First-principles data

Pb₅SSe₃Te (#160) by HSE06 hybrid DFT (remark: doubtful) => directionally averaged hole effective mass (harmonic mean) 0.138 mₑ
Cd₅HgS₄Se₂ (#164) by SCAN+rVV10 (remark: doubtful: it includes the strain energy of another functional's geometry) => E_form -0.55 eV atom⁻¹
MgCdS2 (R3m), +0.5% uniaxial strain along [0001] by r2SCAN meta-GGA => average volume per atom 24.0 Å3/atom
MgGa₂Se₂Te₂ (#1) by r2SCAN meta-GGA => average volume per atom 29.1 Å3/atom
Mg₂ZnCd₃Se₃Te₃ (#8) by HISS => average volume per atom 29.8 Å3/atom
Cs₃RbPd₂TeSe₃ (#1) by r2SCAN meta-GGA (remark: doubtful: the k-mesh, or the interpolation on it, may be too coarse) => static dielectric constant κ 9.6
Ge (#65) by HSE06 hybrid DFT => calculated band gap 0.00 eV
rocksalt NaBr (#225), at a pressure of 6 GPa by PET-OMat-S+D3(BJ) (machine-learned potential) => average volume per atom 21.6 Å3/atom; vs experimental value: NaBr (Fm-3m) at ambient pressure: volume = 26.64 Å³/atom (diffraction)